DFT results

YInN₂ (space group No. 123), (110) facet, 7.2 Å film
functional: PBE
work function φ: 3.74 eV

Y2GaInN4 (space group R-3m), (11-20) surface, 5.0 Å film
functional: PET-OMat-S (machine-learned potential)
surface energy: 1.72 J/m²

ordered MgTe₀.₅S₀.₅ (space group No. 123)
functional: GW (G0W0 from PBE)
computed E_g: 1.84 eV

L-antimony(III) oxyfluoride
functional: PBE+D3(BJ)
unit-cell parameter a: 8.725 Å
b-axis length: 4.121 Å
cell length c: 5.485 Å
experimental value: a = 8.873, b = 4.099, c = 5.483 Å (diffraction, on the paper's own axes)

WIrO₄ (space group No. 14), (001) facet, 10.4 Å film
functional: r2SCAN
remark: doubtful
work function φ: 5.27 eV

ordered In₀.₂Ga₀.₈Sb (space group No. 8)
functional: PBE
computed electronic gap between occupied and empty levels: 0.000 eV

Co3PdSi4 (space group R3), neutral Co-on-Pd antisite, 32-atom cell
functional: PBEsol
density of states within about 0.4 eV of the Fermi energy: 0.336 states/eV per atom

WMo3C4 (space group Imm2), Nb substituting for W, 1 in 4
functional: PET-MAD-S 1.6 (machine-learned potential)
substitution energy E_sub: -0.35 eV

alpha-HGaO₂, (010) facet, 7.4 Å film
functional: LDA
remark: doubtful: it includes the strain energy of another functional's geometry
surface energy: 1.61 J/m²

Ba2TiSnO6 (space group Fm-3m), neutral Ba vacancy, 30-atom cell, from the pure elements
functional: PBEsol
remark: doubtful
E_f: 9.20 eV

wurtzite lithium chloride, (101̄0) facet, 10.2 Å film
functional: LDA
computed E_g: 5.50 eV
experimental value: bulk LiCl (NaCl structure, Fm-3m): band gap = 9.5 eV (approximate value)

4H-SiC (space group P63mc), N substituting for C (site 2 of 2), 1 in 16
functional: r2SCAN+rVV10
remark: doubtful
total spin magnetic moment of the cell: 0.187 μ_B
largest single-site spin moment (m_max): 0.013 μ_B